DFT results

We ran rVV10 on Zr₂TiSnS₂Se₆ (Cm, no. 8) (m/n superlattice, m = 1, n = 1) and found that its calculated E_g is 0.00 eV.

When Nb₂B₃ (Cmcm, no. 63) is calculated with r²SCAN, the lattice parameter along the a axis is 3.307 angstrom, the b lattice parameter is 19.50 angstrom, the unit cell dimension c is 3.126 angstrom, the ρ is 7.192 g/cm^3, the nearest-neighbor distance averaged over all atoms is 2.049 angstrom and the average distance from Nb to its 7 nearest neighbors is 2.427 angstrom.

We ran HSE12s on MnGaB (C2/m) and found that its atomic volume is 10.2 Å3/atom.

We ran r²SCAN on rutile GeO₂ and found that its atomic volume is 9.3 Å3/atom. When it is measured, the volume is 9.26 Å³/atom (diffraction).

We ran PBEsol on AmOCl (P4/nmm, no. 129) and found that its lattice parameter along the a axis is 3.935 angstrom, its unit cell dimension c is 6.670 angstrom, its ρ is 9.469 g/cm^3, its nearest-neighbor distance averaged over all atoms is 2.535 angstrom and its average distance from Cl to its 13 nearest neighbors is 3.157 angstrom. Measurements on it find a = 4, c = 6.78 Å (diffraction) and a density of 8.96 g/cm³ (tetragonal, 298 K).

When ordered PdAl₀.₅Ga₀.₅ (P4/mmm, no. 123) (m/n superlattice, m = 1, n = 1) is calculated with r²SCAN, the formation enthalpy is -0.73 eV atom⁻¹.

When 1T-PtSe₂ (P3̄m1, no. 164) is calculated with r²SCAN+D3(BJ), the lattice parameter along the a axis is 3.732 angstrom, the ρ is 9.325 g/cm^3, the nearest-neighbor distance averaged over all atoms is 2.514 angstrom and the average distance from Pt to its 6 nearest neighbors is 2.514 angstrom. Experiment gives it a = 3.732, c = 5.072 Å (CdI2 type) and a density of 9.53 g/cm³.

When SiGeO4 (P21) (4 + 4 superlattice) is calculated with r²SCAN, the atomic volume is 14.5 Å3/atom.

When RhCo4 (I4/m) is calculated with MACE-MPA-0 (machine-learned potential), the formation enthalpy is 0.04 eV atom⁻¹.

We ran LDA on Sr2MgH6 (P-3m1) (remark: doubtful) and found that its conduction-band effective mass is 0.39 m_0.

When CsPbAs (R3m, no. 160) is calculated with PET-OMAD-S (machine-learned potential), the atomic volume is 36.4 Å3/atom.

We ran HSE06 on rutile (TiO₂) and found that its E_onset (α = 10 μm⁻¹) is 4.223 eV, its 589 nm extinction coefficient is 0.000 and its index of refraction at 193 nm is 2.100. Experiment gives it a refractive index of 2.7 (rutile, visible).

We ran PBEsol on Ag₂SnAsSe₂S₂ (P1, no. 1) (m/n superlattice, m = 1, n = 1) and found that its density of states within about 0.4 eV of the Fermi energy is 0.366 states/eV per atom.

We ran EAM (force field) on Co2PtCu3 (Amm2) and found that its atomic volume is 11.7 Å3/atom.

When NaAgCdSe2 (P3m1) is calculated with PET-OMAD-S (machine-learned potential), the formation enthalpy is -0.57 eV atom⁻¹.

When SrCaIr₂O₆ (Amm2, no. 38) (m/n superlattice, m = 1, n = 1) is calculated with HSE06, the calculated E_g is 0.00 eV.

We ran PET-OMat-S (machine-learned potential) on Mg₂YSiGe (Cmme, no. 67) (m/n superlattice, m = 2, n = 2) and found that its compression modulus is 63 GPa.

When V₃Mo₃Si₂ (R3̄, no. 148) (m/n superlattice, m = 2, n = 2) is calculated with PBEsol, the compression modulus is 241 GPa.

We ran MACE-MPA-0 (machine-learned potential) on CrTi₂HfN₄ (Cm, no. 8) and found that its Hill shear modulus is 113.9 GPa, its isotropic Young's modulus in the Voigt–Reuss–Hill (VRH) scheme is 291.9 GPa, its Poisson's ratio (Voigt–Reuss–Hill average) is 0.281, its longitudinal sound speed in the polycrystalline material is 6.827 km s⁻¹, its transverse acoustic velocity v_T in polycrystalline form is 3.768 km s⁻¹ and its θ_D from the mean sound velocity is 582.4 K.

We ran r²SCAN on Au₂In₂Bi (P3m1, no. 156) and found that its atomic volume is 25.4 Å3/atom.

We ran RPA@r²SCAN on Sc₂InAlN₄ (Pm, no. 6) and found that its formation enthalpy is -1.24 eV atom⁻¹.

We ran HSE06 on CdTe (P6₃/mmc, no. 194) and found that its calculated E_g is 0.00 eV. Measurements on CdTe (zinc blende, F-43m) find a band gap of 1.47 eV (298 K).

When MnIr₂Co (P4/mmm, no. 123) is calculated with PBEsol+SOC, the net spin moment is 0.48 Bohr magnetons per atom.

When Ti₂Mo₂S₅Se₃ (Cm, no. 8) is calculated with rev-vdW-DF2, the density of states within about 0.4 eV of the Fermi energy is 0.606 states/eV per atom.

We ran r²SCAN on La₂MgPb (Fm3̄m, no. 225) (remark: doubtful: the average over energy may be far from the value at the Fermi level itself, and can even change the other way) and found that its density of states within about 0.4 eV of the Fermi energy is 0.806 states/eV per atom.

We ran HISS on C15 LaOs2 (Fd-3m) and found that its atomic volume is 18.9 Å3/atom. Measurements on it find a volume of 19.29 Å³/atom (diffraction).

We ran r²SCAN+rVV10 on ordered Pd₃Al₀.₅In₀.₅ (Fm3̄m, no. 225) (m/n superlattice, m = 1, n = 1) and found that its density of states within about 0.4 eV of the Fermi energy is 0.716 states/eV per atom.

When NbMoSe₄ (P3m1, no. 156) (m/n superlattice, m = 3, n = 3) is calculated with GFN1-xTB (tight binding), the density of states within about 0.4 eV of the Fermi energy is 0.510 states/eV per atom.

We ran PET-OMat-S (machine-learned potential) on Ba₂CuAgSb₂ (P6̄m2, no. 187) (m/n superlattice, m = 1, n = 1) and found that its Hill shear modulus is 25.44 GPa, its isotropic Young's modulus in the Voigt–Reuss–Hill (VRH) scheme is 63.31 GPa, its frequency of the highest optical mode at Γ in the computed cell is 156.0 cm-1, its Poisson's ratio (Voigt–Reuss–Hill average) is 0.244, its longitudinal sound speed in the polycrystalline material is 3.501 km s⁻¹ and its transverse acoustic velocity v_T in polycrystalline form is 2.037 km s⁻¹.

When CdCoNiIn (F-43m) is calculated with OFR2 (remark: not the ground state), the density of states within about 0.4 eV of the Fermi energy is 0.614 states/eV per atom, the spin polarisation in the vicinity of the Fermi level is -25.78 % and the max. atomic spin moment m_s is 1.115 μB.

We ran r²SCAN on FeCo₄Pd₃ (I4/mmm, no. 139) and found that its density of states within about 0.4 eV of the Fermi energy is 0.815 states/eV per atom, its spin polarisation in the vicinity of the Fermi level is -67.98 % and its max. atomic spin moment m_s is 3.044 μB.

We ran r²SCAN+rVV10 on YLuTa₂N₄ (P3̄m1, no. 164) (m/n superlattice, m = 3, n = 3) and found that its density of states within about 0.4 eV of the Fermi energy is 0.030 states/eV per atom.